r2SCAN+SOC run on Hf2Ge (I4/mcm), Pd substituting for Ge, 25% Pd finished: DOS near EF (about ±0.4 eV) = 0.646 states/eV per atom
SOGGA run on Co3Ir3Mo2 (#38) finished: DOS near EF (about ±0.4 eV) = 0.829 states/eV per atom, spin polarization near EF = 1.49 %, max. atomic spin moment ms = 0.766 μB
DFT-r2SCAN run on Fe4ScTa (#216) finished: DOS near EF (about ±0.4 eV) = 0.535 states/eV per atom, spin polarization near EF = 6.33 %, max. atomic spin moment ms = 2.444 μB [experimental value: Fe4ScTa (alloy, P63/mmc): ordered moment 0.32 μB (for Fe, 1.5 K, neutron powder diffraction)]
DFT (LDA) run on C5SiTa4Zr2 (#6), Ta-site Mn (6-fold site), 1 in 8 finished: DOS near EF (about ±0.4 eV) = 0.373 states/eV per atom, spin polarization near EF = 7.45 %, total magnetic moment per cell = 2.796 μB, max. atomic spin moment ms = 2.775 μB
DFT-PBEsol run on B2Mg2NiRh5 (#127) finished: DOS near EF (about ±0.4 eV) = 0.679 states/eV per atom, spin polarization near EF = -21.63 %, max. atomic spin moment ms = 0.660 μB
DFT-HSE06 run on Co2CuTa3 (#123) finished: DOS near EF (about ±0.4 eV) = 0.705 states/eV per atom
r2SCAN+SOC run on Au2Sc3Zn4 (#12) finished: DOS near EF (about ±0.4 eV) = 0.524 states/eV per atom
MS-B86bl run on Pd2Se3SnTe3 (#8), neutral Pd monovacancy (site 1 of 2), 27-atom cell finished: DOS near EF (about ±0.4 eV) = 0.458 states/eV per atom